DFT results

When LaVTaO6 [P312] is calculated with DFT-PBE, the density of states within about 0.2 eV of the Fermi level is 0.731 states/eV per atom, the spin polarisation near the Fermi level is 100 % and the largest spin moment on one atom is 0.978 μB.
When CoNi2Cu2 [R3m] (-0.75% biaxial strain in the (0001) plane) is calculated with DFT-r2SCAN, the magnetic moment is 0.6 μB/atom.
We ran DFT-PBE on chalcopyrite CuGaSe2 [I-42d] (-1.5% biaxial strain in the (001) plane) and found that its volume is 22 Å³/atom. As measured, unstrained CuGaSe2 (I-42d) has a volume of 21.76 Å³/atom (293 K, diffraction).
When Bi2Sb2Se3Te3 [Cm] is calculated with PBE+D3(BJ), the volume is 30 Å³/atom.
We ran WC on a sheet of SnSSe (remark: doubtful) and found that its ionization potential is 6.2 eV.
When TaTi3Si2Ge2 [Pmmm] is calculated with DFT-PBE, the density of states within about 0.2 eV of the Fermi level is 0.621 states/eV per atom.
We ran PBE+D3 on cesium lead iodide (CsPbI3) [I4/mcm] and found that its electron effective mass is 0.18 m_e.
We ran DFT-PBEsol on Li2AgHF2 [P-3m1] (-1.5% biaxial strain in the (0001) plane) and found that its volume is 10 Å³/atom.
We ran DFT-PBEsol on La2ScAlO6 [P4/mmm] (on the lattice of La2FeAlO6) and found that its mean distance to the nearest neighbour is 2.011 Å and its mean distance from the Sc site to its 6 nearest neighbours is 1.930 Å.
When 1T-tungsten ditelluride [P-3m1] is calculated with DFT (LDA) (remark: doubtful: it includes the strain energy of another functional's geometry), the energy relative to the trigonal prismatic (2H) structure is 185.7 meV/atom.
When θ-Al2O3 [C2/m] is calculated with PBE0, the calculated band gap is 7.0 eV. In experiments on it, the band gap is 7.4 eV (θ).
We ran DFT-PBE on MnSiCO [Cm] (+1.5% biaxial strain in the (001) plane, other dimensions held) and found that its electron effective mass is 1.60 m_e.
When Al2BN3 [P3m1] (at 4 GPa) is calculated with DFT-r2SCAN (remark: doubtful), the electron effective mass is 0.65 m_e.
We ran GW (G0W0 from PBE) on ordered WSe1.5Te0.5 [P3m1] and found that its calculated smallest direct gap is 1.566 eV.
We ran SCAN on TaCu [P-6m2] and found that its volume is 15 Å³/atom.
When Y5Al2N7 [R-3m] is calculated with RPBE (remark: doubtful: it includes the strain energy of another functional's geometry), the formation energy is -1.4 eV/atom.